Computed values

1. NbRu2 (space group No. 227): HSE12 ν_VRH 0.344, longitudinal sound speed in the polycrystalline material 6.356 km/s, aggregate shear-wave velocity VS 3.103 km/s, θD^el 420.6 K
2. NiLi7 (space group Fm-3m): PBEsol ν_VRH 0.320, longitudinal sound speed in the polycrystalline material 4.954 km/s, aggregate shear-wave velocity VS 2.550 km/s, θD^el 338.8 K
3. RhNiAl2 (space group No. 8): PBEsol ν_VRH 0.291, longitudinal sound speed in the polycrystalline material 6.512 km/s, aggregate shear-wave velocity VS 3.536 km/s, θD^el 502.1 K
4. V6SiAs (space group No. 200): PBEsol ν_VRH 0.300, longitudinal sound speed in the polycrystalline material 7.114 km/s, aggregate shear-wave velocity VS 3.803 km/s, θD^el 542.5 K
5. B2 RuHf (space group No. 221): PET-OMAD-S (machine-learned potential) ν_VRH 0.286, longitudinal sound speed in the polycrystalline material 4.823 km/s, aggregate shear-wave velocity VS 2.643 km/s, θD^el 344.6 K
6. HfPd4Au (space group No. 216): HSE06 ν_VRH 0.347, longitudinal sound speed in the polycrystalline material 4.365 km/s, aggregate shear-wave velocity VS 2.113 km/s, θD^el 278.3 K
7. Re6AlGe (space group No. 200): HSE06 ν_VRH 0.359, longitudinal sound speed in the polycrystalline material 5.140 km/s, aggregate shear-wave velocity VS 2.413 km/s, θD^el 332.0 K
8. Sc3SiC (space group Pm-3m): HSE06 ν_VRH 0.172, longitudinal sound speed in the polycrystalline material 8.556 km/s, aggregate shear-wave velocity VS 5.386 km/s, θD^el 684.5 K
9. ZrCuIn (space group No. 216): LDA ν_VRH 0.276, longitudinal sound speed in the polycrystalline material 5.115 km/s, aggregate shear-wave velocity VS 2.846 km/s, θD^el 354.9 K
10. LiAlGe (space group F-43m): PBEsol ν_VRH 0.163, longitudinal sound speed in the polycrystalline material 6.226 km/s, aggregate shear-wave velocity VS 3.953 km/s, θD^el 497.4 K
11. Ti3PtN (space group No. 221): PBEsol ν_VRH 0.300, longitudinal sound speed in the polycrystalline material 6.346 km/s, aggregate shear-wave velocity VS 3.390 km/s, θD^el 475.6 K
12. ScRuNiZn (space group Pmmm): PBEsol ν_VRH 0.312, longitudinal sound speed in the polycrystalline material 5.567 km/s, aggregate shear-wave velocity VS 2.912 km/s, θD^el 404.8 K
13. Ca4Sc6O13 (space group No. 217): PBEsol ν_VRH 0.379, longitudinal sound speed in the polycrystalline material 6.302 km/s, aggregate shear-wave velocity VS 2.785 km/s, θD^el 359.6 K
14. rock-salt barium oxide: LDA ν_VRH 0.296, longitudinal sound speed in the polycrystalline material 4.738 km/s, aggregate shear-wave velocity VS 2.549 km/s, θD^el 310.5 K; vs experiment: Poisson's ratio = 0.297 (isotropic average of measured elastic constants), longitudinal speed of sound = 4.489 km/s (rock salt, 280 K, adiabatic, Hill average of single-crystal constants, ultrasonic pulse), transverse speed of sound = 2.473 km/s (rock salt, 280 K, adiabatic, Hill average of single-crystal constants, ultrasonic pulse), Debye temperature = 291.6 K (rock salt, 298 K, from elastic constants, Hill average of single-crystal constants)
15. Y3ScO (space group No. 221): WC ν_VRH 0.304
16. ScCu4Al (space group F-43m): PBEsol ν_VRH 0.293, longitudinal sound speed in the polycrystalline material 5.777 km/s, aggregate shear-wave velocity VS 3.124 km/s, θD^el 436.4 K